Computed values

Crystal; Space group; System; Method; Remark; Result; experimental value
ordered Pd₄Sn₀.₅Ge₀.₅; C2/m, #12; -; HSE06; -; DOS within ~0.2 eV of EF 0.297 states/eV per atom; -
L12 FePt₃; -; +0.8% (001) biaxial strain; r2SCAN; not the ground state; "DOS within ~0.2 eV of EF 0.716 states/eV per atom; Fermi velocity averaged over the Fermi surface 4.280 10⁵ m/s; spin polarization near the Fermi level -24.58 %; largest on-site spin moment 3.581 μ_B; strain energy per atom 1.432 meV per atom; average in-plane normal stress (+ tensile, − compressive) 2.067 GPa"; unstrained FePt3 (Pm-3m): ordered moment = 3.3 μB (for Fe, neutron diffraction)
BAl₃N₂As₂; P3m1, #156; -; PBEsol; -; DOS within ~0.2 eV of EF 0.304 states/eV per atom; -
AlPt; Pm-3m; on the lattice of ScPt; optB88-vdW; -; DOS within ~0.2 eV of EF 0.399 states/eV per atom; -
intermetallic Ba₂ZnCuAl₆; R-3m, #166; -; r²SCAN+rVV10+SOC; -; DOS within ~0.2 eV of EF 0.481 states/eV per atom; -
intermetallic TiPtNiZn; I-4m2, #119; -1.5% axial strain in the [100] direction; WC; doubtful: the average over energy may be far from the value at the Fermi level itself, and can even change the other way; DOS within ~0.2 eV of EF 0.630 states/eV per atom; -
intermetallic LaNi₃Ag₂; Cmmm, #65; lattice fixed to that of LaNi₃Cu₂; r²SCAN+rVV10; -; DOS within ~0.2 eV of EF 0.497 states/eV per atom; -
YTaN2; R-3m; -; PBEsol; -; "DOS within ~0.2 eV of EF 0.332 states/eV per atom; Fermi velocity averaged over the Fermi surface 6.494 10⁵ m/s; Voigt–Reuss–Hill shear modulus 151.0 GPa; isotropic Young's modulus in the Voigt–Reuss–Hill (VRH) scheme 378.9 GPa; elastic stiffness c11 440.4 GPa; elastic stiffness c12 142.1 GPa"; -
titanium vanadium boride TiVB₄; P6/mmm, #191; -; HSEsol+SOC; -; DOS within ~0.2 eV of EF 0.243 states/eV per atom; -
intermetallic TiZn₂Al; P4/mmm, #123; -; LDA; -; "DOS within ~0.2 eV of EF 0.387 states/eV per atom; Fermi velocity averaged over the Fermi surface 5.065 10⁵ m/s"; -
intermetallic Nb₃Mn₂Pd; P4/mmm, #123; -; HSE06; -; DOS within ~0.2 eV of EF 0.499 states/eV per atom; -
intermetallic Hf₂WAl₃; R-3m, #166; -; AM05; -; DOS within ~0.2 eV of EF 0.654 states/eV per atom; -
Nb3Au2; I4/mmm; +3% uniaxial strain along [100], other dimensions held; BLYP; -; "DOS within ~0.2 eV of EF 0.766 states/eV per atom; strain energy per atom 11.22 meV per atom; stress along the uniaxial loading direction (positive for tension) 5.979 GPa"; -
intermetallic BaHgSn; P-6m2, #187; -; AM05; -; "DOS within ~0.2 eV of EF 0.436 states/eV per atom; Fermi velocity averaged over the Fermi surface 2.907 10⁵ m/s"; -
SrFe₂PAs; I4mm, #107; -; LAK; -; DOS within ~0.2 eV of EF 0.543 states/eV per atom; -
barium iridium zinc oxide Ba₂IrZnO₆; Fm-3m, #225; -2% (001) biaxial strain; PBEsol; "not the ground state; doubtful: two programs disagree under PBEsol"; DOS within ~0.2 eV of EF 0.387 states/eV per atom; -